Calculations on Au<sub>2</sub>CuSn<sub>3</sub> [P-3m1] (+2% uniaxial strain parallel to [1-100]) with PBEsol yield an atomic volume of 21.2 Å³ per atom.
With GLLB-SC, we obtain for ordered Ge<sub>0.1</sub>Si<sub>0.9</sub> [I-4] (remark: doubtful) an average electron effective mass of 0.27 mₑ.
Calculations on ordered Cd<sub>0.5</sub>Mg<sub>0.5</sub>S<sub>0.5</sub>Se<sub>0.5</sub> [R3m] with LDA yield a bulk elastic modulus of 59 GPa.
Calculations on Ag<sub>4</sub>AsI [I4/mmm] with PBE yield a ρ of 7.342 g/cc, a nearest-neighbor distance averaged over all atoms of 2.918 Å, a cell parameter a of 5.950 Å and an Ag-site bond length averaged over the 8 nearest neighbours of 2.947 Å.
With B3LYP, we obtain for CuCNO [R3m] a calculated smallest valence-to-conduction band gap at the same k-point of 4.326 eV.
Calculations on WMoS4 [P-3m1] with PBE (remark: doubtful: it includes the strain energy of another functional's geometry) yield an E<sub>form</sub> of -0.87 eV atom⁻¹.
With PBEsol, we obtain for MnCuB<sub>8</sub> [C2/m] a calculated E<sub>g</sub> of 0.00 eV.
Calculations on Mg2SSe [P3m1] with HSE06@PBE yield a calculated smallest valence-to-conduction band gap at the same k-point of 3.756 eV.
With LDA, we obtain for L10 AuCu [P4/mmm] (ε<sub>biax</sub> = -0.5% in the (001) plane) a lowest optical-branch frequency at the BZ center (negative for an imaginary mode) of 145.3 cm⁻¹.
With r2SCAN, we obtain for FeAs<sub>2</sub>S<sub>4</sub> [Pnma] (under 3 GPa) (remark: doubtful) a calculated smallest valence-to-conduction band gap at the same k-point of 0.858 eV.
With PBE+D3(BJ), we obtain for ordered W<sub>0.5</sub>Mo<sub>0.5</sub>SSe [P3m1] a calculated E<sub>g</sub> of 0.15 eV. In experiments on W0.5Mo0.5SSe (alloy, P63/mmc), the optical gap is 1.74 eV (nanostructure, UV-Vis absorbance).
With PBE, we obtain for MnSi [F-43m] an atomic volume of 19.9 Å³ per atom. In experiments on MnSi (P213), the volume is 11.82 Å³/atom (diffraction).
Calculations on Sr2CaZr2O7 [I4mm] with MACE-MPA-0+D3(BJ) (machine-learned potential) (remark: without LO-TO splitting) yield a top zone-centre optical mode of 760 cm⁻¹.
With LDA, we obtain for ordered InP<sub>0.5</sub>Sb<sub>0.5</sub> [P-4m2] an atomic volume of 29.1 Å³ per atom.
Calculations on PbGe5 [C2/m] (+3% uniaxial strain along [100]) with WC yield an atomic volume of 26.5 Å³ per atom.
Calculations on ordered Ge<sub>0.2</sub>Si<sub>0.8</sub> [R3m] (+2% uniaxial strain parallel to [0001]) with PBEsol yield a cell parameter a of 3.860 Å, a length of lattice vector c of 48.36 Å, a ρ of 2.954 g/cc, a nearest-neighbor distance averaged over all atoms of 2.374 Å, a shortest center-to-vertex distance in the Si coordination polyhedron of 2.368 Å and a first-shell Si bond distance (max.) of 2.431 Å.
With MACE-MPA-0+D3(BJ) (machine-learned potential), we obtain for cubic BaZrO3 [Pm-3m] (+2% biaxial strain in the (110) plane) a total energy per atom referenced to zero strain of 10.66 meV per atom and a mean in-plane stress (negative in compression) of 5.452 GPa.
Calculations on CsRbGeI6 [F-43m] with PBE (remark: doubtful) yield a G<sub>VRH</sub> of 2.76 GPa, a modulus of elasticity (Hill average) of 7.49 GPa, a c<sub>11</sub> of 9.96 GPa, a c<sub>12</sub> of 8.08 GPa, a c<sub>44</sub> of 5.45 GPa and a ν<sub>VRH</sub> of 0.356.
With PBEsol, we obtain for LuMnHg<sub>2</sub> [P4/mmm] (ε<sub>biax</sub> = -2% in the (100) plane) a length of lattice vector c of 6.677 Å, a ρ of 13.21 g/cc, a nearest-neighbor distance averaged over all atoms of 2.910 Å, a shortest center-to-vertex distance in the Mn coordination polyhedron of 2.861 Å, a first-shell Mn bond distance (max.) of 2.861 Å and an out-of-plane strain ε<sub>⊥</sub> for the (100) orientation of 2.930 %.
Calculations on ordered Cd<sub>0.5</sub>Zn<sub>0.5</sub>Ga<sub>2</sub>O<sub>4</sub> [F-43m] with MACE-MPA-0+D3(BJ) (machine-learned potential) yield an atomic volume of 11.1 Å³ per atom.
Calculations on ZrSiC<sub>2</sub> [Cm] with GLLB-SC (remark: doubtful) yield an average electron effective mass of 2.08 mₑ.
Calculations on TiCrP [P-62m] with PET-OMat-S (machine-learned potential) yield an atomic volume of 12.8 Å³ per atom. Experimentally, it has a volume of 12.96 Å³/atom (diffraction).
With PBEsol+U, we obtain for CrNbO<sub>4</sub> [Cmmm] (AFM, alternating (010) planes) (remark: doubtful: it includes the strain energy of another functional's geometry) a ΔE vs. ferromagnetic start of -5.19 meV per Cr atom.
Calculations on zinc-blende ZnS with PET-OMat-S (machine-learned potential) yield a bulk elastic modulus of 69 GPa. Experiment gives ZnS (F-43m) a bulk modulus of 77.1 GPa.
Calculations on Ge<sub>2</sub>Si [I4/mmm] with LDA yield a mean Fermi speed of 11.03 10⁵ m/s.
With PBE, we obtain for TiTaSi<sub>4</sub> [F222] (-1.6% uniaxial strain parallel to [100]) a first-shell Ta bond distance (max.) of 2.833 Å and a mean ε<sub>trans</sub> of 0.260 %.
Calculations on HfWO<sub>5</sub> [I4mm] with SCAN yield a calculated E<sub>g</sub> of 1.87 eV.
With MACE-MPA-0 (machine-learned potential), we obtain for Pb<sub>2</sub>SbNbO<sub>6</sub> [Pmm2] (remark: without LO-TO splitting) a top zone-centre optical mode of 794 cm⁻¹.
With PBE, we obtain for Pb2SSe [R-3m] a cell parameter a of 4.316 Å, a length of lattice vector c of 21.15 Å, a ρ of 7.674 g/cc and a nearest-neighbor distance averaged over all atoms of 3.033 Å.
Calculations on ReFeAs [P-62m] with r2SCAN yield a D(E) averaged from about 0.2 eV below to about 0.2 eV above E<sub>F</sub> of 0.559 states/eV per atom, a spin polarisation near the Fermi level of 8.46 % and a maximum site-projected spin moment of 1.525 μB.
Calculations on ordered Sc<sub>0.6</sub>Al<sub>0.4</sub>N [R-3m] (ε<sub>biax</sub> = -1.5% in the (0001) plane) with PET-OMat-S (machine-learned potential) yield an atomic volume of 10.0 Å³ per atom.
With PBE+D3(BJ), we obtain for ordered In<sub>0.75</sub>Ga<sub>0.25</sub>Se<sub>0.75</sub>S<sub>0.25</sub> [P3m1] (ε<sub>biax</sub> = +1.2% in the (0001) plane) a total energy per atom referenced to zero strain of 1.795 meV per atom and a mean in-plane stress (negative in compression) of 0.981 GPa.